Hf2Nb2CN in P3m1, no. 156 (in the Ti2Nb2CN lattice) was studied in hybrid DFT (HSE06), where its theoretical electronic band gap equals 0.00 eV.

Within DFT (LDA), C4N5S3 in P-1 (at 4.5 GPa) is found to have a theoretical electronic band gap of 0.00 eV.

Ba2ScTaO6 in P4/mmm, no. 123 was studied in DFT (r2SCAN), where its volume equals 14.1 Å3/atom.

Within DFT-PBEsol, AuCd2AlTe4 in I-42m, no. 121 is found to have an average electron effective mass of 0.04 m0.

KAgPtF6 in P312, no. 149 was studied in DFT (r2SCAN), where its volume equals 17.5 Å3/atom.

Within DFT (r2SCAN), Ba4O2TeSe in Amm2, no. 38 is found to have a volume of 32.0 Å3/atom.

Cl in Cmce, no. 64 (pressure: 6 GPa) was studied in HSE06+D3, where its theoretical electronic band gap equals 4.09 eV.

B2 VRu in Pm-3m, no. 221 (CsCl-type input structure) was studied in DFT-PBEsol, where its ΔEf equals -0.22 eV per atom.

Within PET-MAD-S 1.6+D3(BJ) (machine-learned potential), Cd5Hg2STe6 in Cm, no. 8 (-1.2% biaxial strain parallel to (001)) is found to have a volume of 32.8 Å3/atom.

ZnSnSb2 in I-42d, no. 122 ([100] axis strained uniaxially by -1.5%) was studied in HISS, where its volume equals 30.9 Å3/atom.

CaCo2AsP in I4mm, no. 107 was studied in hybrid DFT (HSE06) (remark: doubtful), where its ΔEf equals -0.64 eV per atom.

Mg3IrAu2 in P4/mmm, no. 123 was studied in DFT-PBEsol, where its volume equals 16.3 Å3/atom.

Within DFT (r2SCAN), Nb4Ir3Pt in P2/m (at 2.5 GPa) is found to have an a-axis lattice constant of 4.839 Å, a unit-cell parameter b of 2.836 Å, a cell parameter along the c axis of 9.370 Å, a volumetric mass density of 15.04 g/cc, a mean nearest-neighbour distance of 2.784 Å and a d_min(Pt–first shell) of 2.805 Å.

AsS in C2/c (at 3 GPa) was studied in r2SCAN+D3(BJ), where its theoretical electronic band gap equals 1.47 eV. As measured, AsS (realgar, P21/c) at ambient pressure has an optical gap of 2.4 eV (photoconductivity).

Hf3TaSn2 in P-3m1 was studied in DFT-PBEsol, where its second-order elastic constant C33 equals 256.6 GPa, its second-order elastic constant C44 equals 34.10 GPa, its VRH Poisson's ratio equals 0.355, its vL (polycrystal) equals 3.867 km/s, its shear sound speed (polycrystalline) equals 1.833 km/s and its Debye temperature from elastic constants equals 225.7 K.

Within DFT-PBEsol, K7Ag5Sb4O16 in P2, no. 3 is found to have a volume of 15.3 Å3/atom.

Ca3Zn2Ga in P-3m1, no. 164 (+0.5% biaxial strain parallel to (10-10)) was studied in DFT (r2SCAN), where its volume equals 24.6 Å3/atom.

Within DFT (r2SCAN), KRbSe2O8F2 in P1, no. 1 (-3% biaxial strain parallel to (010)) is found to have a first-shell Rb bond distance (max.) of 3.112 Å and a strain along the (010) plane normal of 3.046 %.

Cd3STe2 in Imm2, no. 44 (-3% biaxial strain parallel to (001), zero out-of-plane strain) was studied in r2SCAN+rVV10, where its strain energy equals 20.83 meV atom⁻¹ and its mean biaxial stress (tension positive) equals -3.562 GPa.

Within SevenNet-l3i5 (machine-learned potential), NbSiC2 in P3m1, no. 156 is found to have a bulk modulus K of 183 GPa.

AgCu2BiF8 in I-4, no. 82 ([110] axis strained uniaxially by -2.4%) was studied in DFT (r2SCAN), where its volume equals 13.3 Å3/atom.

Within hybrid DFT (HSE06), NbW2Al in P4/mmm, no. 123 (P4/mmm-type order, 67% pairs of dissimilar atoms) (remark: doubtful: it includes the strain energy of another functional's geometry) is found to have a relative energy E_rel (reference: I4/mmm ordering) of -90.46 meV atom⁻¹.

Pb4Hg2Se5Te in P-3m1, no. 164 was studied in rVV10, where its DOS within ~0.4 eV of EF equals 0.256 states/eV per atom.

VCd3 in Pm-3m, no. 221 was studied in DFT-PBEsol, where its DOS within ~0.2 eV of EF equals 1.010 states/eV per atom, its average vF equals 3.042 10⁵ m/s, its spin polarisation in the vicinity of the Fermi level equals 26.85 %, its Hill-averaged shear modulus GH equals 23.86 GPa, its VRH Young's modulus equals 63.54 GPa and its second-order elastic constant C11 equals 71.99 GPa.

Within hybrid DFT (HSE06), CrMn2Pt in Fm-3m (remark: doubtful: it includes the strain energy of another functional's geometry) is found to have a ΔEf of -0.18 eV per atom.

Within DFT-PBEsol, MoIr in Pnma (-1% uniaxial strain along [001]) is found to have a volume of 14.5 Å3/atom. In experiments on unstrained MoIr (Pmma), the volume is 14.64 Å³/atom (diffraction).

Within DFT-PBEsol, Ba3FeSn2O9 in P-3m1, no. 164 (pressure: 2.5 GPa) is found to have a net magnetic moment μ of 0.27 Bohr magnetons per atom.

Hf8Zn in I4/mmm, no. 139 (pressure: 3 GPa) was studied in GAM, where its DOS within ~0.2 eV of EF equals 0.934 states/eV per atom.

Y5AgIn4 in P4/mmm, no. 123 was studied in DFT (r2SCAN), where its DOS within ~0.2 eV of EF equals 0.607 states/eV per atom.

Mn5Fe2Co7 in P4/mmm, no. 123 was studied in MEAM (force field), where its second-order elastic constant C44 equals 105.5 GPa, its VRH Poisson's ratio equals 0.388, its vL (polycrystal) equals 5.458 km/s, its shear sound speed (polycrystalline) equals 2.339 km/s and its Debye temperature from elastic constants equals 349.1 K.

Ti5Ir in Cmmm, no. 65 was studied in vdW-DF, where its DOS within ~0.2 eV of EF equals 1.672 states/eV per atom.

C13H17F2N5O2Pt in P-1, no. 2 was studied in SevenNet-0+D3(BJ) (machine-learned potential) (remark: doubtful: it relaxed to a cell whose proportions differ from the given one's by over 8%), where its bulk modulus K equals 13 GPa.